Q: What does AM05 give for Ru3Mo (space group Pm-3m, cubic)?
A: The density of states within about 0.2 eV of the Fermi level is 0.867 states/eV per atom.

Task: estimate the PET-OMAD-S (machine-learned potential) result for NaO4Re (space group I41/a).
Answer: shear modulus (Hill average) 12.62 GPa, Young's modulus (Hill average) 32.87 GPa, elastic constant C11 46.99 GPa, elastic constant C12 10.70 GPa, elastic constant C13 21.72 GPa and elastic constant C33 49.50 GPa

Q: What does LDA give for ε-TiH2 (space group I4/mmm) (at 3 GPa)?
A: The volume is 6.7 Å³/atom.
Experimentally, TiH2 (I4/mmm) at ambient pressure has a volume of 7.25 Å³/atom (diffraction).

Task: estimate the PBE result for InAlN2 (space group P3m1, trigonal) ((10-10) biaxial strain, ε = -1.2%).
Answer: theoretical smallest direct gap 1.008 eV
Measurements on Al0.5In0.5N (alloy, wurtzite, P63mc) find an optical gap of 2.56 eV (film, sputtered on sapphire, degenerate n-type 10^20-10^21 cm-3, Burstein-Moss shifted).

Q: What does PBE give for Cs3KBr4 (space group Pm-3m, cubic)?
A: The shear modulus (Hill average) is 5.50 GPa, the Young's modulus (Hill average) is 14.15 GPa, the highest zone-centre vibration of the computed cell is 79.94 cm⁻¹, the energy of mixing from KBr and CsBr in the Fm-3m structure is 21.69 meV/atom, the Poisson's ratio (Hill average) is 0.285 and the longitudinal speed of sound in a polycrystal is 2.362 km/s.

Task: estimate the PET-OMAD-S (machine-learned potential) result for CdPbSnSe3 (space group P3m1, trigonal).
Answer: shear modulus (Hill average) 23.02 GPa, Young's modulus (Hill average) 60.61 GPa, elastic constant C11 81.95 GPa, elastic constant C12 39.37 GPa, elastic constant C13 43.15 GPa and elastic constant C33 79.97 GPa

Task: estimate the GFN1-xTB (tight binding) result for Pt (platinum) (+4.5% [110] uniaxial strain).
Answer: volume 17.2 Å³/atom
Measurements on unstrained Pt (Fm-3m) find a volume of 15.08 Å³/atom (diffraction).

Task: estimate the PBE+D3 result for LiInO2 (space group I41/amd) (remark: doubtful).
Answer: hole mass (harmonic mean over directions) 1.387 m_e

Task: estimate the GW (G0W0 from LDA) result for zinc-blende GaAs (space group F-43m).
Answer: theoretical smallest direct gap 0.992 eV
When it is measured, the band gap is 1.43 eV (zincblende).

Task: estimate the r2SCAN result for Cu2O (red copper oxide) (space group Pn-3m, cubic) (external pressure of 12 GPa).
Answer: volume 11.9 Å³/atom
When Cu2O (Pn-3m) at ambient pressure is measured, the volume is 12.96 Å³/atom (diffraction).

Task: estimate the PBE result for NbW3 (space group Pm-3m, cubic) (keeping the NbIr3 lattice).
Answer: density of states within about 0.2 eV of the Fermi level 1.281 states/eV per atom, mean Fermi velocity 3.988 10⁵ m/s, elastic constant C12 563.7 GPa and elastic constant C44 -197.2 GPa

Q: What does PBEsol give for AlAs (aluminium arsenide) (-2.25% equibiaxial strain in (001), other strain components zero)?
A: The mean distance to the nearest neighbour is 2.420 Å, the shortest distance from Al to its first shell of neighbours is 2.420 Å and the longest distance from Al to its first shell of neighbours is 2.420 Å.